First-principles data

Formula, Space group, Method, V/N [Å^3/atom], experiment
PrMg8Pt, P4/m, DFT-r2SCAN, 22.4, -
TaReS2I2, Imm2, r2SCAN+rVV10, 23.5, -
Mn2TlAsS, I4mm, DFT-r2SCAN, 23.1, -
NaCuF3, Pbam, DFT-r2SCAN, 12.0, -
NaRhSe2, P-3m1, DFT-r2SCAN, 20.4, -
CoVO4, Cmcm, DFT-r2SCAN, 10.6, -
Li10Ca3O5(BO3)2, C2/m, DFT-r2SCAN, 9.9, -
LiNb3Ir3Ga3, I-4m2, DFT-r2SCAN, 16.6, -
RbFeScF6, I-4m2, DFT-r2SCAN, 15.4, -
ordered Ba0.25Sr0.25Ca0.5, P4/mmm, DFT-r2SCAN, 52.0, -
Ba2AlRuO6, P4/mmm, DFT-r2SCAN, 12.3, -
BiHfO3Br, C2/m, r2SCANh, 18.2, -
TiNbFe3Al, P6_3mc, DFT-r2SCAN, 13.6, -
iron ludwigite (Fe3O2(BO3)), Pbam, r2SCAN+U, 10.0, volume = 9.94 Å³/atom (diffraction)
Pd2TeO6, P312, DFT-r2SCAN, 11.7, -
TlMn2F6, I-4m2, r2SCAN+U, 14.9, -